Relaxed structures from a DFT study of Na on Mo's site in MoTe2 (P63/mmc)

They can include metastable forms and reference structures, such as a clean host or a free molecule. Learned potentials proposed many of the starting structures, and made any amorphous part.

A periodic cell (Mo17NaTe36, net moment 1 μB), relaxed in DD-RSH-CAM with forces of up to 0.14 eV/Å left:
54
Lattice="10.6266 0 0 5.3133 9.2029 0 0 0 14.1809" pbc="T T T"
Te 8.926 7.194 1.608
Te 1.949 0.772 1.712
Te 5.356 0.982 1.688
Te 10.49 4.37 1.696
Te 12.379 7.211 1.702
Te 8.899 1.058 1.809
Te 3.437 4.036 1.843
Te 7.059 4.083 1.781
Te 5.306 7.145 1.783
Mo 3.646 1.884 3.541
Mo 7.004 2.017 3.544
Na 10.945 2.242 3.541
Mo 5.286 5.099 3.542
Mo 8.707 5.338 3.541
Mo 12.294 5.268 3.544
Mo 7.215 7.958 3.542
Mo 14.104 8.135 3.539
Mo 10.627 8.186 3.542
Te 3.439 4.034 5.241
Te 8.898 1.06 5.274
Te 7.06 4.084 5.304
Te 5.305 7.145 5.3
Te 1.951 0.77 5.371
Te 5.351 0.98 5.396
Te 10.493 4.366 5.391
Te 12.383 7.212 5.383
Te 8.929 7.188 5.475
Te 3.535 2.039 8.855
Te 7.082 2.043 8.858
Te 10.625 2.045 8.854
Te 5.298 5.104 8.852
Te 8.841 5.108 8.861
Te 12.39 5.109 8.854
Te 7.074 8.17 8.86
Te 10.625 8.181 8.864
Te 14.167 8.181 8.856
Mo 1.77 1.02 10.632
Mo 5.314 1.029 10.633
Mo 8.862 1.028 10.632
Mo 3.536 4.088 10.632
Mo 7.073 4.092 10.632
Mo 10.623 4.093 10.632
Mo 5.308 7.15 10.632
Mo 8.852 7.157 10.632
Mo 12.403 7.157 10.631
Te 3.535 2.039 12.41
Te 7.084 2.043 12.409
Te 10.626 2.044 12.41
Te 5.297 5.104 12.413
Te 8.841 5.108 12.403
Te 12.39 5.109 12.409
Te 7.074 8.169 12.403
Te 10.626 8.177 12.4
Te 14.166 8.179 12.406

A periodic cell (Mo17NaTe36, charge -1, net moment 4 μB), relaxed in DD-RSH-CAM:
54
Lattice="10.6266 0 0 5.3133 9.2029 0 0 0 14.1809" pbc="T T T"
Te 1.907 0.897 1.684
Te 5.33 0.99 1.691
Te 10.592 4.295 1.674
Te 8.893 7.188 1.719
Te 12.379 7.201 1.693
Te 8.782 0.974 1.754
Te 3.48 4.058 1.831
Te 7.097 4.087 1.794
Te 5.312 7.161 1.793
Mo 3.629 1.928 3.543
Mo 6.996 2 3.539
Na 10.753 2.141 3.545
Mo 5.302 5.103 3.542
Mo 8.848 5.224 3.541
Mo 12.341 5.253 3.541
Mo 7.167 8.114 3.543
Mo 14.091 8.117 3.545
Mo 10.655 8.202 3.542
Te 8.781 0.973 5.331
Te 3.48 4.057 5.254
Te 7.097 4.085 5.287
Te 5.314 7.161 5.294
Te 1.913 0.894 5.401
Te 5.336 0.989 5.392
Te 10.592 4.292 5.412
Te 8.895 7.185 5.364
Te 12.377 7.195 5.391
Te 3.54 2.043 8.855
Te 7.082 2.043 8.856
Te 10.626 2.045 8.856
Te 5.307 5.109 8.852
Te 8.848 5.112 8.854
Te 12.396 5.112 8.852
Te 7.079 8.175 8.854
Te 10.622 8.178 8.859
Te 14.168 8.181 8.854
Mo 1.776 1.022 10.632
Mo 5.315 1.027 10.633
Mo 8.859 1.026 10.632
Mo 3.543 4.092 10.632
Mo 7.082 4.093 10.632
Mo 10.627 4.098 10.631
Mo 5.314 7.156 10.632
Mo 8.852 7.157 10.632
Mo 12.402 7.159 10.631
Te 3.54 2.043 12.411
Te 7.085 2.043 12.41
Te 10.626 2.045 12.407
Te 5.308 5.108 12.412
Te 8.848 5.111 12.409
Te 12.396 5.111 12.409
Te 7.08 8.174 12.41
Te 10.623 8.176 12.405
Te 14.167 8.179 12.408

A periodic cell (Mo17NaTe36, charge -2, net moment 3 μB), relaxed in DD-RSH-CAM:
54
Lattice="10.6266 0 0 5.3133 9.2029 0 0 0 14.1809" pbc="T T T"
Te 1.919 0.907 1.686
Te 5.345 0.976 1.656
Te 10.59 4.293 1.672
Te 8.892 7.191 1.706
Te 12.375 7.2 1.679
Te 8.784 0.97 1.764
Te 7.1 4.079 1.803
Te 5.314 7.167 1.794
Te 3.466 4.047 1.859
Mo 3.674 1.881 3.541
Mo 6.963 1.984 3.546
Na 10.756 2.153 3.539
Mo 5.31 5.117 3.542
Mo 8.835 5.261 3.542
Mo 12.323 5.294 3.543
Mo 7.184 8.108 3.542
Mo 14.079 8.113 3.539
Mo 10.66 8.201 3.542
Te 3.466 4.046 5.224
Te 8.782 0.973 5.315
Te 7.099 4.083 5.283
Te 5.312 7.169 5.288
Te 1.912 0.906 5.395
Te 5.335 0.972 5.431
Te 10.593 4.291 5.415
Te 8.893 7.188 5.378
Te 12.379 7.201 5.403
Te 8.849 5.11 8.85
Te 12.396 5.11 8.848
Te 7.079 8.175 8.85
Te 3.541 2.044 8.852
Te 7.083 2.044 8.854
Te 10.627 2.045 8.858
Te 5.306 5.109 8.852
Te 10.622 8.179 8.861
Te 14.168 8.181 8.852
Mo 1.78 1.019 10.632
Mo 5.315 1.031 10.634
Mo 8.856 1.024 10.632
Mo 3.54 4.09 10.633
Mo 7.085 4.092 10.632
Mo 10.626 4.103 10.633
Mo 5.313 7.159 10.632
Mo 8.848 7.154 10.631
Mo 12.405 7.155 10.631
Te 3.539 2.042 12.416
Te 7.086 2.043 12.412
Te 10.627 2.045 12.407
Te 5.308 5.108 12.413
Te 8.847 5.11 12.415
Te 12.396 5.11 12.414
Te 7.08 8.174 12.414
Te 10.623 8.174 12.403
Te 14.167 8.179 12.411

A periodic cell (Mo17NaTe36, charge -3, net moment 2 μB), relaxed in DD-RSH-CAM:
54
Lattice="10.6266 0 0 5.3133 9.2029 0 0 0 14.1809" pbc="T T T"
Te 1.899 0.924 1.68
Te 5.332 0.996 1.686
Te 8.76 0.968 1.705
Te 10.619 4.271 1.679
Te 8.889 7.187 1.707
Te 12.378 7.209 1.675
Te 7.116 4.072 1.809
Te 5.311 7.175 1.8
Te 3.471 4.05 1.863
Mo 3.657 1.888 3.544
Mo 6.992 1.968 3.54
Na 10.678 2.092 3.541
Mo 5.327 5.11 3.542
Mo 8.868 5.25 3.543
Mo 12.32 5.309 3.541
Mo 7.189 8.101 3.541
Mo 14.064 8.114 3.544
Mo 10.65 8.21 3.542
Te 3.471 4.052 5.221
Te 7.115 4.071 5.273
Te 5.312 7.175 5.287
Te 1.899 0.925 5.401
Te 5.337 0.993 5.399
Te 8.76 0.967 5.377
Te 10.619 4.271 5.409
Te 8.89 7.185 5.378
Te 12.377 7.204 5.408
Te 3.541 2.044 8.847
Te 7.084 2.042 8.847
Te 8.852 5.113 8.843
Te 12.396 5.111 8.842
Te 7.081 8.178 8.844
Te 14.168 8.184 8.842
Te 10.627 2.046 8.862
Te 5.31 5.111 8.856
Te 10.622 8.181 8.863
Mo 1.788 1.016 10.632
Mo 5.316 1.037 10.634
Mo 8.848 1.019 10.632
Mo 3.537 4.088 10.632
Mo 7.093 4.088 10.632
Mo 10.628 4.112 10.633
Mo 5.315 7.168 10.632
Mo 8.844 7.154 10.632
Mo 12.412 7.154 10.629
Te 3.54 2.043 12.422
Te 7.086 2.04 12.422
Te 10.627 2.046 12.402
Te 5.311 5.109 12.407
Te 8.851 5.112 12.42
Te 12.399 5.112 12.418
Te 7.082 8.178 12.42
Te 10.626 8.175 12.401
Te 14.168 8.181 12.417

A periodic cell (Mo17NaTe36, charge -4, net moment 1 μB), relaxed in DD-RSH-CAM with forces of up to 0.12 eV/Å left:
54
Lattice="10.6266 0 0 5.3133 9.2029 0 0 0 14.1809" pbc="T T T"
Te 1.898 0.93 1.68
Te 5.333 0.986 1.668
Te 8.778 0.976 1.695
Te 10.613 4.263 1.678
Te 8.893 7.19 1.695
Te 12.378 7.208 1.677
Te 7.116 4.078 1.815
Te 5.317 7.183 1.814
Te 3.465 4.045 1.866
Mo 3.668 1.879 3.544
Mo 6.958 1.952 3.538
Na 10.69 2.095 3.54
Mo 5.311 5.111 3.542
Mo 8.866 5.269 3.541
Mo 12.317 5.303 3.54
Mo 7.21 8.109 3.542
Mo 14.04 8.116 3.547
Mo 10.653 8.207 3.542
Te 3.465 4.047 5.218
Te 7.117 4.076 5.262
Te 5.318 7.181 5.277
Te 1.9 0.931 5.401
Te 5.341 0.985 5.415
Te 8.78 0.977 5.387
Te 10.611 4.26 5.408
Te 8.895 7.186 5.389
Te 12.375 7.2 5.409
Te 3.542 2.044 8.844
Te 7.085 2.042 8.845
Te 8.85 5.113 8.84
Te 12.396 5.111 8.84
Te 7.08 8.176 8.84
Te 14.169 8.187 8.836
Te 10.628 2.047 8.864
Te 5.31 5.112 8.854
Te 10.62 8.182 8.864
Mo 1.792 1.011 10.631
Mo 5.316 1.039 10.637
Mo 8.846 1.018 10.632
Mo 3.536 4.088 10.632
Mo 7.093 4.088 10.632
Mo 10.626 4.117 10.634
Mo 5.315 7.168 10.633
Mo 8.84 7.151 10.632
Mo 12.413 7.154 10.627
Te 3.539 2.042 12.425
Te 7.09 2.041 12.428
Te 10.629 2.046 12.401
Te 5.311 5.109 12.41
Te 8.848 5.112 12.424
Te 12.398 5.113 12.42
Te 7.081 8.177 12.425
Te 10.625 8.173 12.4
Te 14.167 8.182 12.42

A periodic cell (Mo17NaTe36, charge -5), relaxed in DD-RSH-CAM:
54
Lattice="10.6266 0 0 5.3133 9.2029 0 0 0 14.1809" pbc="T T T"
Te 1.89 0.948 1.693
Te 5.346 1 1.676
Te 8.767 0.97 1.715
Te 10.627 4.261 1.692
Te 8.895 7.196 1.745
Te 12.405 7.215 1.69
Te 7.124 4.091 1.806
Te 5.333 7.166 1.802
Te 3.483 4.053 1.862
Mo 3.678 1.897 3.546
Mo 6.965 1.997 3.541
Mo 5.327 5.113 3.545
Mo 8.884 5.238 3.544
Mo 12.342 5.303 3.541
Mo 7.17 8.137 3.546
Mo 10.68 8.221 3.545
Na 10.667 2.082 3.551
Mo 14.103 8.091 3.55
Te 3.481 4.057 5.226
Te 7.127 4.089 5.272
Te 5.336 7.161 5.301
Te 8.896 7.197 5.345
Te 1.898 0.948 5.393
Te 5.354 0.998 5.412
Te 8.766 0.964 5.38
Te 10.625 4.254 5.398
Te 12.402 7.205 5.4
Te 3.554 2.055 8.835
Te 7.101 2.051 8.84
Te 8.861 5.124 8.826
Te 12.411 5.117 8.829
Te 7.094 8.175 8.826
Te 14.181 8.189 8.827
Te 10.642 2.058 8.892
Te 5.325 5.122 8.859
Te 10.637 8.19 8.883
Mo 1.831 0.999 10.631
Mo 8.836 1.011 10.633
Mo 5.324 1.073 10.639
Mo 3.54 4.09 10.635
Mo 7.116 4.093 10.634
Mo 10.635 4.162 10.639
Mo 8.835 7.142 10.634
Mo 12.443 7.139 10.632
Mo 5.329 7.185 10.635
Te 3.55 2.053 12.439
Te 7.104 2.05 12.44
Te 10.643 2.055 12.376
Te 5.327 5.119 12.41
Te 8.854 5.124 12.445
Te 12.416 5.119 12.437
Te 7.099 8.182 12.44
Te 10.64 8.183 12.387
Te 14.18 8.191 12.43

A periodic cell (Mo17NaTe36, charge -1, net moment 2 μB), relaxed in DD-RSH-CAM:
54
Lattice="10.6266 0 0 5.3133 9.2029 0 0 0 14.1809" pbc="T T T"
Te 1.927 0.873 1.683
Te 5.333 0.989 1.683
Te 10.575 4.319 1.669
Te 8.907 7.184 1.694
Te 12.371 7.196 1.69
Te 8.793 0.976 1.762
Te 3.463 4.062 1.827
Te 7.091 4.087 1.788
Te 5.317 7.166 1.804
Mo 3.64 1.923 3.541
Mo 6.987 2.003 3.543
Na 10.805 2.168 3.539
Mo 5.296 5.09 3.542
Mo 8.816 5.25 3.543
Mo 12.336 5.257 3.541
Mo 7.217 8.09 3.541
Mo 14.071 8.116 3.543
Mo 10.648 8.188 3.542
Te 8.794 0.977 5.319
Te 3.463 4.061 5.256
Te 7.091 4.087 5.297
Te 5.318 7.166 5.28
Te 1.926 0.873 5.399
Te 5.331 0.986 5.401
Te 10.575 4.315 5.416
Te 8.907 7.184 5.391
Te 12.371 7.191 5.393
Te 3.54 2.043 8.855
Te 7.083 2.043 8.855
Te 10.627 2.045 8.857
Te 5.305 5.109 8.852
Te 8.846 5.11 8.855
Te 12.395 5.111 8.852
Te 7.078 8.173 8.855
Te 10.622 8.179 8.863
Te 14.167 8.181 8.853
Mo 1.776 1.02 10.633
Mo 5.314 1.029 10.633
Mo 8.858 1.025 10.632
Mo 3.54 4.09 10.633
Mo 7.08 4.091 10.632
Mo 10.626 4.098 10.632
Mo 5.311 7.156 10.633
Mo 8.849 7.156 10.632
Mo 12.403 7.157 10.631
Te 3.539 2.042 12.412
Te 7.085 2.042 12.411
Te 10.626 2.045 12.408
Te 5.306 5.108 12.413
Te 8.845 5.11 12.408
Te 12.395 5.111 12.41
Te 7.079 8.173 12.41
Te 10.623 8.175 12.402
Te 14.166 8.179 12.409

A periodic cell (Mo17NaTe36, charge +1, net moment 2 μB), relaxed in DD-RSH-CAM:
54
Lattice="10.6266 0 0 5.3133 9.2029 0 0 0 14.1809" pbc="T T T"
Te 8.95 7.209 1.581
Te 1.976 0.752 1.732
Te 5.351 0.978 1.665
Te 10.487 4.407 1.715
Te 12.372 7.209 1.679
Te 8.87 1.033 1.849
Te 7.061 4.087 1.78
Te 5.306 7.142 1.78
Te 3.442 4.036 1.853
Mo 3.662 1.875 3.544
Mo 6.963 2.019 3.545
Na 10.948 2.248 3.534
Mo 5.3 5.105 3.544
Mo 12.297 5.292 3.547
Mo 8.685 5.372 3.544
Mo 7.229 7.915 3.542
Mo 14.09 8.093 3.541
Mo 10.631 8.19 3.543
Te 8.873 1.04 5.234
Te 3.444 4.035 5.238
Te 1.97 0.753 5.348
Te 7.064 4.086 5.308
Te 5.306 7.143 5.305
Te 5.347 0.975 5.42
Te 10.488 4.4 5.369
Te 12.376 7.216 5.41
Te 8.95 7.208 5.505
Te 5.297 5.104 8.85
Te 3.534 2.041 8.857
Te 7.083 2.045 8.859
Te 10.623 2.043 8.851
Te 8.838 5.108 8.865
Te 12.389 5.109 8.855
Te 7.071 8.17 8.863
Te 10.626 8.183 8.867
Te 14.169 8.181 8.854
Mo 1.765 1.024 10.633
Mo 5.316 1.031 10.634
Mo 8.863 1.028 10.631
Mo 3.538 4.089 10.631
Mo 7.07 4.093 10.632
Mo 10.624 4.088 10.63
Mo 5.307 7.146 10.631
Mo 8.855 7.159 10.631
Mo 12.405 7.158 10.629
Te 3.534 2.039 12.407
Te 7.086 2.044 12.408
Te 10.623 2.042 12.412
Te 5.297 5.103 12.414
Te 8.841 5.106 12.399
Te 12.391 5.107 12.406
Te 7.072 8.167 12.398
Te 10.629 8.178 12.396
Te 14.167 8.179 12.404

A periodic cell (Mo17NaTe36, charge +1), relaxed in DD-RSH-CAM:
54
Lattice="10.6266 0 0 5.3133 9.2029 0 0 0 14.1809" pbc="T T T"
Te 8.923 7.201 1.611
Te 1.94 0.771 1.71
Te 5.355 0.994 1.703
Te 10.497 4.377 1.702
Te 12.385 7.215 1.704
Te 8.88 1.032 1.773
Te 3.44 4.036 1.83
Te 7.065 4.098 1.776
Te 5.309 7.131 1.774
Mo 3.617 1.892 3.542
Mo 7.027 2.025 3.545
Na 10.908 2.225 3.539
Mo 5.281 5.089 3.543
Mo 8.729 5.329 3.544
Mo 12.299 5.258 3.543
Mo 7.207 7.961 3.541
Mo 14.123 8.133 3.54
Mo 10.635 8.192 3.542
Te 8.882 1.032 5.31
Te 3.44 4.035 5.255
Te 7.065 4.097 5.312
Te 5.309 7.132 5.309
Te 1.941 0.772 5.373
Te 5.354 0.991 5.382
Te 10.497 4.372 5.383
Te 12.388 7.214 5.38
Te 8.922 7.203 5.473
Te 3.535 2.039 8.856
Te 7.082 2.044 8.857
Te 10.624 2.043 8.853
Te 5.299 5.104 8.852
Te 8.842 5.111 8.862
Te 12.39 5.109 8.856
Te 7.076 8.171 8.862
Te 10.628 8.181 8.864
Te 14.168 8.179 8.857
Mo 1.767 1.022 10.632
Mo 5.315 1.03 10.631
Mo 8.861 1.027 10.632
Mo 3.538 4.088 10.632
Mo 7.073 4.092 10.632
Mo 10.623 4.09 10.632
Mo 5.308 7.149 10.632
Mo 8.855 7.16 10.632
Mo 12.403 7.157 10.632
Te 3.536 2.039 12.407
Te 7.083 2.044 12.407
Te 10.624 2.044 12.41
Te 5.299 5.104 12.411
Te 8.843 5.111 12.4
Te 12.39 5.109 12.407
Te 7.076 8.171 12.402
Te 10.628 8.18 12.399
Te 14.167 8.178 12.406

A periodic cell (Mo17NaTe36, net moment 3 μB), relaxed in DD-RSH-CAM with forces of up to 0.10 eV/Å left:
54
Lattice="10.6266 0 0 5.3133 9.2029 0 0 0 14.1809" pbc="T T T"
Te 1.946 0.865 1.712
Te 5.33 0.982 1.668
Te 10.574 4.346 1.702
Te 8.927 7.194 1.655
Te 12.366 7.195 1.677
Te 8.756 0.961 1.762
Te 3.476 4.066 1.823
Te 7.09 4.088 1.787
Te 5.32 7.166 1.801
Mo 3.657 1.926 3.541
Mo 6.959 2.001 3.543
Na 10.766 2.139 3.539
Mo 5.304 5.097 3.542
Mo 8.795 5.285 3.542
Mo 12.349 5.263 3.543
Mo 7.232 8.061 3.541
Mo 14.069 8.096 3.543
Mo 10.644 8.183 3.542
Te 8.757 0.963 5.318
Te 3.477 4.066 5.261
Te 7.091 4.087 5.297
Te 5.321 7.165 5.284
Te 1.945 0.865 5.372
Te 5.327 0.979 5.415
Te 10.574 4.339 5.381
Te 8.927 7.192 5.429
Te 12.367 7.193 5.408
Te 3.539 2.044 8.858
Te 7.084 2.045 8.857
Te 10.626 2.043 8.854
Te 5.305 5.108 8.851
Te 8.846 5.11 8.861
Te 12.395 5.111 8.856
Te 7.078 8.175 8.859
Te 10.626 8.182 8.864
Te 14.17 8.181 8.854
Mo 1.772 1.024 10.633
Mo 5.316 1.03 10.634
Mo 8.86 1.027 10.632
Mo 3.543 4.092 10.632
Mo 7.077 4.093 10.633
Mo 10.627 4.092 10.631
Mo 5.312 7.153 10.631
Mo 8.855 7.16 10.632
Mo 12.404 7.159 10.631
Te 3.538 2.043 12.409
Te 7.086 2.045 12.409
Te 10.625 2.044 12.411
Te 5.306 5.109 12.413
Te 8.847 5.109 12.403
Te 12.395 5.11 12.407
Te 7.078 8.173 12.405
Te 10.627 8.178 12.4
Te 14.169 8.179 12.407
